Calculated properties

We ran LAK on CsRbSn$_{2}$Br$_{6}$ (P4/mmm) and found that its calculated band gap E$_{g}$ is 1.04 eV.

When cubic perovskite yttrium orthoaluminate is calculated with DFT (PBEsol), the E$_{form}$ is -3.31 eV per atom. As measured, YAlO3 (perovskite, Pnma) has a formation enthalpy of -1813.4 kJ/mol (298 K).

When K$_{2}$PbSiTe$_{4}$ (C2/m) ((001)-plane biaxial strain: -1.5%) is calculated with DFT (PBE), the largest Te–ligand distance in the first coordination shell is 2.816 Å and the strain perpendicular to the (001) plane is 0.985 %.

When wurtzite indium nitride (P6$_{3}$mc) is calculated with GFN1-xTB (tight binding), the average volume per atom is 17.4 Å^3/atom. As measured, InN (P63mc) has a volume of 15.39 Å³/atom (diffraction).

We ran SevenNet-0 (machine-learned potential) on SrF2 (Pnma) and found that its E$_{form}$ is -3.88 eV per atom. Experiment gives SrF2 (cubic, Fm-3m) a formation enthalpy of -1233 kJ/mol.

We ran DFT (PBE) on Sc$_{4}$InN$_{5}$ (I4/m) and found that its average volume per atom is 11.8 Å^3/atom.

We ran DFT (PBE) on Cd$_{2}$TeSe (Cm) (under uniaxial strain of +1.5% in the [010] direction) and found that its direction-averaged hole mass m$_{h}$ (harmonic mean) is 0.150 m0, its strain energy E$_{s}$ is 0.824 meV atom⁻¹ and its applied uniaxial stress (σ > 0 for tension) is 0.578 GPa.

We ran DFT (PBEsol) on HfTi$_{3}$Si$_{4}$ (P2$_{1}$/m) (under uniaxial strain of -2.25% in the [100] direction) and found that its electronic density of states near the Fermi level (within about 0.4 eV) is 0.387 states/eV per atom.

When ScInN$_{2}$ (R$\bar{3}$m) is calculated with WC, the electron band mass is 0.70 m0.

When WC-type NbN (P-6m2) (-1% uniaxial strain along [0001]) is calculated with DFT-LDA (remark: without LO-TO splitting), the top zone-centre optical mode is 576 cm^-1.

When CrZrHfN$_{3}$ (I4mm) is calculated with MACE-MPA-0 (machine-learned potential) (remark: without LO-TO splitting), the top zone-centre optical mode is 582 cm^-1.

We ran MACE-MPA-0 (machine-learned potential) on PbCaRu2O6 (I-42m) and found that its average volume per atom is 12.3 Å^3/atom.

We ran DFT (PBE) on a sheet of molybdenum diselenide (MoSe$_{2}$) (uniaxially strained by -0.5% along a shortest lattice vector) and found that its calculated minimum vertical band gap is 1.458 eV.

We ran PET-OMAD-S (machine-learned potential) on Cu2ZnTiS4 (I-42m) and found that its elastic modulus C$_{44}$ is 21.09 GPa.

When iron(III) niobate (FeNbO$_{4}$) (F222) is calculated with DFT (PBE), the average volume per atom is 12.6 Å^3/atom. When FeNbO4 (P2/c) is measured, the volume is 10.82 Å³/atom (diffraction).

We ran PBE+D3(BJ) on Pb$_{9}$TiO$_{11}$ (P4) ((001)-plane biaxial strain: -2.25%) and found that its direction-averaged hole mass m$_{h}$ (harmonic mean) is 1.767 m0 and its mean in-plane normal stress in the tension-positive convention is -2.252 GPa.